First-principles data

formula  symmetry  case  experiment  method  result
tsumoite (BiTe)  -  -  formation enthalpy -34 kJ/mol (298 K, EMF of concentration cells)  r2SCAN+rVV10  heat of formation -0.23 eV atom⁻¹
HfRhZn  Cmcm, orthorhombic  -  -  DFT (r2SCAN)  K$_{0}$ 166 GPa
Ni$_{3}$Zr$_{2}$  Fdd2, orthorhombic  -  -  DFT (r2SCAN)  total magnetic moment per atom 0.00 Bohr magnetons per atom
CuGaSSe  I2$_{1}$2$_{1}$2$_{1}$, orthorhombic  (011) face  -  DFT (r2SCAN)  surface formation energy 0.50 J/m^2
InS$_{2}$Tl-III  -  -  -  DFT (r2SCAN)  total magnetic moment per atom 0.00 Bohr magnetons per atom
LiLaNi  Cmcm  -  -  DFT (r2SCAN)  K$_{0}$ 30 GPa
S$_{3}$Sr  Aea2, orthorhombic  -  -  hybrid DFT (HSE06)  theoretical min. direct gap 2.07 eV
Ge$_{3}$Ir$_{2}$  R$\bar{3}$c, rhombohedral  (11$\bar{2}$3) face  -  DFT (r2SCAN)  surface formation energy 1.18 J/m^2